Computed values

PdTl₂Pb (#64) | r2SCAN | volume 25.8 Å³/atom
Ti₃VN₄ (#221) | r2SCAN | volume 9.4 Å³/atom
TlBiTe₂ (#166) | rev-vdW-DF2 | volume 35.2 Å³/atom
MnRhGe (#189) | r2SCAN | volume 14.8 Å³/atom; vs experimental value: MnRhGe (Ima2): volume 14.71 Å³/atom (diffraction)
TlAlI₄ (#14) | HSEsol | volume 41.9 Å³/atom
ZrRh₆Si₃P (#187) | r2SCAN | volume 14.0 Å³/atom
Mo2ReO6 (P42/mnm), no spin | r2SCAN | volume 10.8 Å³/atom
NaMnAlAs₂ (#25) | r2SCAN | volume 24.0 Å³/atom
Sr₂CaTeO₆ (#225) | r2SCAN | volume 14.0 Å³/atom; vs experimental value: Sr2CaTeO6 (P21/c): volume 13.91 Å³/atom (diffraction)
YMn₂PdO₆ (#65) | r²SCAN+U | volume 11.3 Å³/atom
AgTiCl6 (P21) | r²SCAN+U | volume 32.9 Å³/atom
RbCrCl₃ (#15) | r²SCAN+rVV10 | volume 25.7 Å³/atom
RbCr5Te2Se6 (C2/m) | r2SCAN | volume 23.8 Å³/atom
Hg₃ZnBr₄ (#12) | r²SCAN+D4 | volume 29.2 Å³/atom
SbAsF₆ (#160) | r²SCAN+D4 | volume 16.8 Å³/atom
Tb5Pt2Bi (I4/mcm) | PBE | volume 26.7 Å³/atom
Al(IO₃)₃ (#173) | r2SCAN | volume 14.2 Å³/atom
HBO₂ (#145) | r²SCAN+rVV10 | volume 6.6 Å³/atom; vs experimental value: HBO2 (P21/c): volume 8.88 Å³/atom (diffraction)
Sr₂Bi₂O₂Te₃ (#12) | PBE | volume 29.2 Å³/atom
Cs₃BaAsI₂ (#187) | r2SCAN | volume 52.8 Å³/atom
KNaNi₂O₄ (#63) | r²SCAN+U | volume 10.8 Å³/atom
RbBaCl₃ (#148) | r2SCAN | volume 39.6 Å³/atom
RbNa₂BP₂ (#139) | r²SCAN+rVV10 | volume 25.9 Å³/atom
B2TeO5 (C2) | r2SCAN | volume 12.4 Å³/atom